DFT results

crystal; symmetry; system; theory; remark; result; experiment
UFe2P2; P4/nmm, #129; biaxially strained by +0.5% in the (001) plane; GGA-PBEsol; -; total magnetic moment per atom 0.05 μB/atom; -
Sc2GaZn; Fm-3m, #225; -; DFT-LDA; -; mean atomic volume 17.2 Å³ per atom; -
Co3Mo2Al; P4/mmm, #123; -; MACE-MPA-0 (machine-learned potential); -; bulk modulus B0 250 GPa; -
K2NiF4-type Ca2GeO4; -; biaxially strained by -1.5% in the (001) plane; revTPSS; -; "harmonic mean of the directional hole effective masses 1.243 m0; energy relative to the unstrained structure 5.698 meV per atom; mean in-plane stress (negative in compression) -4.180 GPa"; -
WPBi; I4/mmm, #139; -; HSE; -; N(E) within ~0.2 eV of EF 0.452 states/eV per atom; -
Fe4CoCu3B4; Amm2, #38; -; r²SCAN; -; computed band gap 0.00 eV; -
ordered SnS0.2Te0.8; R3m, #160; biaxially strained by +1% in the (11-20) plane; SevenNet-l3i5 (machine-learned potential); -; "energy relative to the unstrained structure 1.532 meV per atom; mean in-plane stress (negative in compression) 0.632 GPa"; -
TaAu2; Immm, #71; -; PBEsol+SOC; -; N(E) within ~0.2 eV of EF 0.458 states/eV per atom; -
Mn4TaNbO9; P3c1, #158; -; GGA-PBEsol; doubtful; harmonic mean of the directional hole effective masses 2.244 m0; -
BaIn3; Pm-3m, #221; -; GGA-PBEsol; -; "Poisson's ratio νH in the Hill approximation 0.238; speed of sound (longitudinal, polycrystalline) 3.164 km/s; polycrystalline transverse sound velocity 1.856 km/s; Debye temperature derived from elastic moduli 198.0 K"; -
Au2CdSiSeTe3; P1; -; vdW-DF-cx; -; computed band gap 0.66 eV; -
UCoP2; P4/nmm, #129; uniaxial [001] strain of +2%; GGA-PBEsol; -; mean atomic volume 15.2 Å³ per atom; -
TiAu6Sn; C2/m, #12; biaxially strained by +1.5% in the (001) plane; GGA-PBEsol; -; mean atomic volume 17.6 Å³ per atom; -
LaPd4Si; Cmmm; -; GGA-PBEsol; -; ΔEf -0.82 eV/atom; -
La3Ag2NiGa2Sn; Amm2, #38; -; SG4; -; N(E) within ~0.4 eV of EF 0.687 states/eV per atom; -
CTe14; R-3m, #166; -; r2SCAN+D3(BJ); -; electron effective mass m* 0.26 m0; -
IrCu4Ag; P3m1, #156; -; HSE; -; mean atomic volume 13.4 Å³ per atom; -
La2Co; R-3m, #166; -; vdW-DF-C09; -; "N(E) within ~0.2 eV of EF 0.996 states/eV per atom; Fermi velocity averaged over the Fermi surface 3.877 10⁵ m/s"; -
Cr4Zn2CAs; P-3m1, #164; -; PET-OMat-S (machine-learned potential); -; bulk modulus B0 178 GPa; -
Li2BaSiSe4; I-42m; -; PBEsol+D3; -; ΔEf -1.32 eV/atom; -
C28H22O2S4; P21/c, #14; external pressure of 1 GPa; rVV10; -; minimum optical phonon frequency ω_min at the Γ point (imaginary modes negative) 17.68 cm-1; -
CsRbLi2Te2; P4mm, #99; -; vdW-DF; -; mean atomic volume 36.4 Å³ per atom; -
fluorite CaF2; -; uniaxial [111] strain of -1%; GGA-PBEsol; -; mean atomic volume 13.2 Å³ per atom; unstrained CaF2 (Fm-3m): volume 13.59 Å³/atom (diffraction)
VSn2; P6222, #180; -; SevenNet-l3i5 (machine-learned potential); -; total energy with respect to the P6422 structure -1.33 meV per atom; -